- BaSrCaReS6 (space group I-4): revPBE (remark: doubtful: it includes the strain energy of another functional's geometry) ΔE_mix vs. I4/m Ba2CaReS6 and I4/m Sr2CaReS6 -1.533 meV atom⁻¹
- RuCo5(100) surface (space group #12), 6.1 Å film: PET-OMat-S (machine-learned potential) surface energy 2.20 J/m2
- ordered In0.5Ga0.5S (space group #160), neutral V_S defect (next to 3 Ga), 28-atom cell: PBE+D3(BJ) average outward relaxation of the first-neighbor shell around the defect -0.222 angstrom, maximum host-atom displacement 0.247 angstrom
- ZrO2 (space group #137), N_O defect, 1 in 16: DFT-LDA total magnetic moment per cell 1 μB, maximum site-projected spin moment 0.481 μB
- AlCu (space group #2), Ag_Cu defect (site 1 of 3), 10% Ag: DFT (PBEsol) lattice constant a 4.081 angstrom, unit cell dimension b 6.386 angstrom, c-axis lattice parameter 6.396 angstrom, average distance from the dopant site to its 10 nearest neighbors 2.611 angstrom, relative change in volume per atom 2.631 %
- Na2CaOF2 (space group #123), K_Ca defect, under +1% of biaxial strain in the (001) plane (on the ordered crystal's own axes), 1 in 4: DFT (PBEsol) maximum site-projected spin moment 0.293 μB
- ordered Si0.25Ge0.75O2 (space group #156): DFT (PBE) (remark: doubtful: the cell and its end members may not have kept one structure) ΔE_mix vs. P63/mmc SiO2 and P63/mmc GeO2 11.34 meV atom⁻¹
- L12 FeNi3 (space group #221): DFT-LDA (remark: doubtful: it includes the strain energy of another functional's geometry) enthalpy of mixing ΔH_mix with respect to pure Fm-3m iron and Fm-3m nickel -32.65 meV atom⁻¹
- W2C (space group #60): DFT (PBEsol) cell volume per atom 12.3 A^3/atom
- In2CO (space group P3m1), (11-20) surface, 5.6 Å film: DFT (PBE) electronic DOS in a window of about ±0.2 eV centered on the Fermi energy 0.352 states/eV per atom
- Cs3La2LuS6 (space group #12): PBE+D3(BJ) (remark: doubtful: it includes the strain energy of another functional's geometry) ΔE_mix vs. R-3m CsLuS2 and R-3m CsLaS2 11.72 meV atom⁻¹
- ZnO(10-10) surface, 11.4 Å film: r2SCAN meta-GGA electron affinity 4.62 eV; vs lab value: electron affinity 4.6 eV ((10-10) face)
- LiAgTa2O6 (space group #155): SevenNet-l3i5 (machine-learned potential) bulk modulus B0 144 GPa
- rock-salt LaAs, Sr_La defect, 1 in 27: revPBE (remark: doubtful) electronic DOS in a window of about ±0.4 eV centered on the Fermi energy 0.199 states/eV per atom
- ordered VTa0.5Nb0.5S4 (space group #71): DFT (PBE) (remark: doubtful: it includes the strain energy of another functional's geometry) ΔE_mix vs. Cmmm VNbS4 and Cmmm VTaS4 -0.834 meV atom⁻¹
- GeSi2N4(010) surface (space group #11), 7.4 Å film: DFT (PBEsol) surface energy 2.62 J/m2